{"formula": "Hg2Zn3SSe4", "sg": "R3m", "case": "+3.6% biaxial strain in the (11-20) plane, other dimensions held", "xc": "HSE06", "theoretical min. direct gap [eV]": 0.529, "strain energy per atom [meV atom⁻¹]": 25.64, "average in-plane stress (tensile positive) [GPa]": 4.242}
{"formula": "hexagonal Zr6NiInGa", "sg": "P-6", "xc": "HSE06", "E_form [eV atom⁻¹]": -0.4}
{"formula": "rhombohedral Ba2AuSi", "sg": "R3m", "xc": "PBEsol", "remark": "without LO-TO splitting", "highest Γ-point phonon frequency [cm^-1]": 239}
{"formula": "trigonal PbCdSSe", "sg": "P3m1", "xc": "TM", "cell volume per atom [Å3/atom]": 28}
{"formula": "tetragonal Ti2AgCu", "sg": "P4mm", "xc": "r2SCAN+SOC", "theoretical energy band gap [eV]": 0.0}
{"formula": "rhombohedral In4P3Sb", "sg": "R3m", "xc": "PBEsol", "second-order elastic constant C44 [GPa]": 23.50, "Poisson's ratio (Hill)": 0.303, "empirical-model Hv [GPa]": 3.977, "vL (polycrystal) [km/s]": 4.285, "transverse sound velocity vt of the polycrystalline aggregate [km/s]": 2.277, "Debye temperature from elastic wave velocities [K]": 250.9}
{"formula": "orthorhombic SbNbO4", "sg": "Cmc2_1", "xc": "r²SCAN", "cell volume per atom [Å3/atom]": 14, "experiment": "SbNbO4 (Pna21): volume = 13.47 Å³/atom (diffraction)"}
{"formula": "monoclinic SrPb5Te6", "sg": "C2/m", "case": "biaxial ε∥ = +4.5%, (010) plane", "xc": "HSE06", "theoretical energy band gap [eV]": 1.5}
{"formula": "orthorhombic NbMo5", "sg": "Cmmm", "case": "in the unit cell of VMo5", "xc": "LDA", "D(E) averaged from about 0.2 eV below to about 0.2 eV above EF [states/eV per atom]": 0.527}
{"formula": "monoclinic Ag3Tl3Te4Se2", "sg": "C2/m", "xc": "HSE06", "D(E) averaged from about 0.4 eV below to about 0.4 eV above EF [states/eV per atom]": 0.463}
{"formula": "trigonal Ta2Nb2CN", "sg": "P3m1", "case": "biaxial ε∥ = +1%, (0001) plane", "xc": "HSE06", "theoretical energy band gap [eV]": 0.0}
{"formula": "tetragonal TiNbVBi", "sg": "I4/mmm", "xc": "r²SCAN", "theoretical energy band gap [eV]": 0.0}